Computed values

PBE gives SnSi5Ge6 [Pm] (+5.4% shear strain between [010] and [100]) a mean nearest-neighbor separation of 2.425 Å, a minimum first-shell distance around Ge of 2.385 Å and a maximum first-shell bond length around germanium of 2.637 Å. PBE predicts that Ni2GeSi [P21] has a formation energy of -0.27 eV/atom. PBEsol predicts that SiO2 (silicon(IV) oxide) [Cc] (at 6 GPa) has a mass per unit volume of 2.657 g/cm3, a mean nearest-neighbor separation of 1.608 Å, a minimum first-shell distance around O of 1.598 Å, a maximum first-shell bond length around oxygen of 1.629 Å and a volume change of -19.28 %. In experiments on SiO2 (tridymite, Cc) at ambient pressure, the density is 2.3 g/cm³. LDA predicts that Na2AgBi3S6 [C2/m] (+1% biaxial strain in the (001) plane, other dimensions held) has a CBM effective mass of 0.21 m₀. rev-vdW-DF2 gives CoI2 (cobaltous iodide) [R-3m] a net magnetic moment μ of 0.33 μB per atom. mBJ predicts that tetragonal strontium titanium trioxide [I4/mcm] (-3.6% biaxial strain in the (001) plane) has a calculated bandgap of 3.12 eV. Measurements on unstrained SrTiO3 (I4/mcm) find a band gap of 3.2 eV (single crystal, 4.2 K, spectroscopic ellipsometry). MACE-MPA-0+D3(BJ) (machine-learned potential) gives Zn3Cd2MgO6 [Cm] a volume per atom of 13.4 A^3/atom. r2SCAN predicts that GaSBr [Pmmn] (remark: doubtful) has a CBM effective mass of 0.64 m₀. revPBE predicts that Bi2VSr [I4/mmm] (-0.5% biaxial strain in the (001) plane) has a net magnetic moment μ of 0.74 μB per atom. r2SCAN gives Si4GeCSn2 [Cm] (-0.75% biaxial strain in the (001) plane) a volume per atom of 20.6 A^3/atom. SevenNet-0 (machine-learned potential) predicts that Al3GaZn2O8 [R-3m] has a B0 of 182 GPa. PBE predicts that PdCo2Ti [P4mm] (on the lattice of MnCo2Pd) has a calculated bandgap of 0.00 eV. r2SCAN gives HfMn3Cs2F12 [R-3m] a net magnetic moment μ of 0.28 μB per atom. PBEsol predicts that Hg4SSe3 [P3m1] (remark: without LO-TO splitting) has a highest optical phonon frequency at Γ of 246 1/cm. r2SCAN predicts that KIn2CP [P4mm] (-0.75% biaxial strain in the (110) plane) has a unit cell dimension a of 4.293 Å, a c-axis lattice parameter of 6.852 Å, a mass per unit volume of 4.099 g/cm3, a mean nearest-neighbor separation of 2.491 Å, a minimum first-shell distance around P of 2.700 Å and a maximum first-shell bond length around phosphorus of 2.700 Å. SevenNet-0 (machine-learned potential) gives NiPtIr2Si4 [Pm] (+4.5% uniaxial strain along [001]) a volume per atom of 14.3 A^3/atom.